r2SCAN-L run on cubic Rb2MnFeC6N6 in Fm-3m, no. 225, uniaxially strained by -1% along [111] finished: net magnetization = 0.06 μ_B/atom
PET-OMat-S (machine-learned potential) run on orthorhombic ZrRhPdCo in Pmmm, no. 47 finished: bulk modulus = 164 GPa
PET-OMat-S (machine-learned potential) run on orthorhombic NbWIrCu in Pmm2, no. 25 finished: lowest zone-center optical phonon frequency (negative if imaginary) = 80.82 cm⁻¹
DFT-PBEsol run on orthorhombic MoRh in Cmmm, no. 65, with the lattice vectors of NbRh finished: D(E) averaged from about 0.2 eV below to about 0.2 eV above E_F = 0.951 states/eV per atom, average Fermi velocity = 3.274 10⁵ m/s
DFT-PBEsol run on monoclinic Sr3WO6 in C2/m, no. 12, (010) biaxial strain, ε = +2% finished: directionally averaged hole effective mass (harmonic mean) = 2.278 mₑ, elastic strain energy = 7.175 meV per atom, half-trace of the in-plane stress tensor (compression negative) = 3.947 GPa
DFT-PBEsol run on Nb6NiPt in Pm-3 finished: mean atomic volume = 16.4 Å³ per atom
rev-vdW-DF2 run on rhombohedral Se in R-3m, no. 166 finished: mean atomic volume = 25.5 Å³ per atom [experimental value: Se (P21/c): volume = 30.28 Å³/atom (diffraction)]
DFT-r2SCAN run on tetragonal Nb4WMo3 in I4/mmm, no. 139, I4/mmm atomic arrangement with 42% mixed pairs finished: D_calc = 10.47 g/cc, average nearest-neighbour interatomic distance = 2.785 angstrom, a-axis lattice constant = 4.554 angstrom, c lattice constant = 25.80 angstrom
PBEsol+SOC run on hexagonal Ni7Ag2 in P-62m, no. 189 finished: net magnetization = 0.44 μ_B/atom
DFT-HSE06 run on trigonal PbMoF6 in P312, no. 149 finished: calculated E_gap = 2.08 eV
DFT-PBEsol run on tetragonal CoPd5Si3 in I-4m2, no. 119 (remark: without LO-TO splitting) finished: highest phonon wavenumber at q = 0 (without LO–TO splitting) = 385 cm⁻¹
GLLB-SC run on trigonal Be2Zn2S3Se in P3m1, no. 156 (remark: doubtful) finished: electron effective mass = 0.40 mₑ
DFT-PBEsol run on MgAu2Ga in P63/mmc finished: D(E) averaged from about 0.2 eV below to about 0.2 eV above E_F = 0.223 states/eV per atom
BEEF-vdW run on tetragonal Mg4RuCu3 in P4/mmm, no. 123 finished: D(E) averaged from about 0.2 eV below to about 0.2 eV above E_F = 0.606 states/eV per atom
evGW@r2SCAN run on trigonal Ga4AlBP6 in P3m1, no. 156 finished: calculated E_gap = 1.73 eV
PBEsol+D3(BJ) run on rhombohedral Cd7S2Se2Te3 in R3m, no. 160 (remark: doubtful: it includes the strain energy of another functional's geometry) finished: formation energy = -0.38 eV/atom
AM05 run on orthorhombic LaPtAlGe in Cmcm, no. 63, uniaxially strained by +1% along [010] finished: D(E) averaged from about 0.2 eV below to about 0.2 eV above E_F = 0.617 states/eV per atom
SevenNet-0 (machine-learned potential) run on monoclinic Y4PdO7 in C2/m, no. 12 finished: shear modulus (VRH average) = 31.14 GPa, aggregate Young's modulus Y (VRH) = 86.25 GPa, Poisson's ratio (Voigt–Reuss–Hill average) = 0.385, polycrystalline longitudinal sound velocity = 5.359 km/s, shear sound speed (polycrystalline) = 2.316 km/s, elastic-constant Debye temperature T_D = 325.7 K
MACE-MPA-0 (machine-learned potential) run on tetragonal HfCo2Al in P4/mmm, no. 123 finished: bulk modulus = 175 GPa
DFT-r2SCAN run on orthorhombic BaSrAu3 in Amm2, no. 38 finished: D(E) averaged from about 0.2 eV below to about 0.2 eV above E_F = 0.410 states/eV per atom
DFT-HSE06 run on HgGeO3 in R-3c (remark: doubtful: it includes the strain energy of another functional's geometry) finished: formation energy = -1.00 eV/atom
DFT-HSE06 run on rhombohedral BaOsF6 in R-3, no. 148 finished: electron effective mass = 6.11 mₑ
DFT-r2SCAN run on trigonal BaZn2Bi2 in P-3m1, no. 164 finished: D(E) averaged from about 0.2 eV below to about 0.2 eV above E_F = 0.064 states/eV per atom
DFT-HSE06 run on Li2PbSnS2Se2 in P-42m, P2 order with 67% unlike pairs finished: calculated E_gap = 2.38 eV